* tetragonal Ti2Si3As (I-4m2), (001) surface: DFT-r2SCAN work function φ 4.99 eV
* layered hexagonal MgMoN2: DFT-r2SCAN volume 9.6 Å³/atom [experiment: volume = 9.68 Å³/atom (298 K, diffraction)]
* tetragonal iron aluminum boride (Fe2AlB2) (P4/mbm), double counting: fixed, kelvin: 600: r2SCAN+DMFT at 600 K with a fixed double counting, paramagnetic calculated paramagnetic-phase band gap from dynamical mean-field theory 0.0 eV [experiment: Fe2AlB2 (Cmmm): band gap = 0 eV (metallic, no gap)]
* hexagonal yttrium nickel boride (YNi3B2) (P6/mmm): DFT-r2SCAN volume 11.0 Å³/atom
* monoclinic hafnium niobium carbide (Hf2NbC2) (C2/c): DFT-r2SCAN volume 14.4 Å³/atom
* In4AlN5 (C2221), neutral N vacancy: DFT-r2SCAN total magnetic moment difference (cell with one vacancy minus perfect cell) 0.00 Bohr magnetons
* hexagonal K2HfSi3O9 (P6_3/m), (10-10) surface: DFT-r2SCAN IP 6.54 eV
* Ga5Al3GeO14 (Cm): DFT-r2SCAN net spin moment 0.00 μ_B/atom